Simulation summary

| crystal | space group | case | functional | remark | result | lab value |
|---|---|---|---|---|---|---|
| rhombohedral Sn₄SeSO₆ | R3m, #160 | - | GGA-PBEsol | - | CBM effective mass 0.27 m_0 | - |
| orthorhombic ordered Si₁.₅Ge₀.₅C(100) surface | Imm2, #44 | slab thickness = 6.5 Å | r²SCAN | - | ionization energy 5.28 eV | - |
| n = 3 Ruddlesden–Popper Ti₃Sr₄O₁₀ | - | N incorporated on the O sublattice (site 1 of 4), 5% N doping | PBE+U | doubtful | total magnetization of the cell 1 μB; maximum site-projected spin moment 0.558 μB | - |
| cubic Si₄GeC₃ | P4̄3m, #215 | B incorporated on the Ge sublattice, 1 of 4 replaced | GGA-PBE | - | substitution energy E_sub -1.99 eV | - |
| normal spinel TiMg₂O₄ | Fd3̄m, #227 | neutral Mg vacancy, 28-atom host supercell, chemical potentials taken from the elemental phases | LDA | doubtful: it includes the strain energy of another functional's geometry | formation enthalpy 9.51 eV | - |
| orthorhombic Hf₃Si₃P₈ | Imm2, #44 | neutral P vacancy (site 3 of 4), 28-atom simulation cell | GGA-PBEsol | - | DOS within ~0.4 eV of E_F 0.351 states/eV per atom | - |
| Sb | - | (101̄1)-oriented film, thickness: approx. 11 Å | GGA-PBE | doubtful: a label or description may not fit the structure that was computed | E_vac − E_F 4.53 eV | - |
| C40 TaSi2 | P6222 | (0001) surface, 6.5 Å film | LDA | - | average distance from each atom to its closest neighbor 2.573 Å; film thickness (nucleus to nucleus) 4.488 Å; shortest interatomic distance 2.522 Å | - |
| trigonal CdTe | P3m1, #156 | neutral Cd vacancy, 36-atom simulation cell | GGA-PBEsol | - | calculated largest E_g near the Fermi energy 0.762 eV; calculated ε(lowest unoccupied) − ε(highest occupied) 0.000 eV | undoped CdTe (F-43m): band gap 1.45 eV (298 K) |
| rhombohedral ordered Mg₀.₅Zn₀.₅O(112̄0) surface | R3̄m, #166 | slab thickness = 9.0 Å | GGA-PBE | - | electron affinity (EA) 3.63 eV | - |
| trigonal WNbSe₃Te | P3m1, #156 | - | r2SCAN+SOC | doubtful: the average over energy may be far from the value at the Fermi level itself, and can even change the other way | DOS within ~0.4 eV of E_F 0.432 states/eV per atom | - |
| cubic FeCo(110) surface | Pm3̄m, #221 | slab thickness = 3.9 Å | revPBE | - | E_vac − E_F 3.44 eV | - |
| stishovite (SiO2) | P42/mnm | neutral O interstitial, under -3.6% of biaxial strain in the (001) plane, 24-atom cell, Si-rich | WC | doubtful: it includes the strain energy of another functional's geometry | formation enthalpy 9.62 eV | - |
| triclinic Nb₃HfSr₄O₁₂ | P1̄, #2 | - | SevenNet-0 (machine-learned potential) | - | Voigt–Reuss–Hill shear modulus 57.94 GPa; isotropic Young's modulus in the Voigt–Reuss–Hill (VRH) scheme 154.9 GPa; highest Gamma-point phonon wavenumber of the calculated cell 713.7 1/cm; SrHfO₃–SrNbO₃ mixing energy (Pnma endmembers as reference) 21.48 meV per atom; Poisson's ratio (Hill) 0.337; longitudinal sound velocity v_l (polycrystalline) 6.220 km s⁻¹ | - |
| TiS3 | P21/m | neutral S vacancy (site 3 of 3), under -1% of biaxial strain in the (001) plane, 32-atom cell | HSE | - | calculated largest E_g near the Fermi energy 0.892 eV; calculated ε(lowest unoccupied) − ε(highest occupied) 0.892 eV | undoped TiS3 (P21/m): band gap 1.07 eV (optical absorption) |
| rhombohedral KRbSeBr₃Cl₃ | R3m, #160 | - | r2SCAN+D3(BJ) | - | density 3.458 g/cm^3; average distance from each atom to its closest neighbor 2.697 Å; unit cell dimension a 7.215 Å; unit-cell edge length c 35.13 Å; average bond length from K to its 9 closest atoms 3.548 Å; average bond length from Rb to its 9 closest atoms 3.562 Å | - |
| InGaPAs | Pm | (010) surface, 10.2 Å film | HSE06@PBE | - | electron affinity (EA) 3.87 eV | - |
| monoclinic SiPBr | C2, #5 | - | GGA-PBE | - | calculated electronic band gap 0.95 eV | - |
| monoclinic Sn₂HgAu₉(100) surface | C2, #5 | slab thickness = 13.2 Å | r²SCAN | - | calculated electronic band gap 0.00 eV | - |
| monoclinic BiSbSeTe₂ | C2/m, #12 | free-standing 2D crystal, number of layers: 1 | PBE+D3(BJ) | - | electron affinity (EA) 4.34 eV | - |
| monoclinic Al₃GaIn₂P₆ | Cm, #8 | - | GGA-PBE | - | average bond length from Ga to its 4 closest atoms 2.380 Å; average bond length from In to its 4 closest atoms 2.542 Å | - |
| η-Sn₄Au | Ccce, #68 | - | GGA-PBE | - | volume 26.1 Å^3/atom | Sn4Au (Aea2): volume 24.84 Å³/atom (diffraction) |
| trigonal ordered Ga₀.₅Al₀.₅N(112̄0) surface | P3m1, #156 | slab thickness = 7.9 Å | PBE+D3 | - | electron affinity (EA) 3.53 eV | - |
| MoSTe | - | sheet | LDA | doubtful | ionization energy 4.73 eV | - |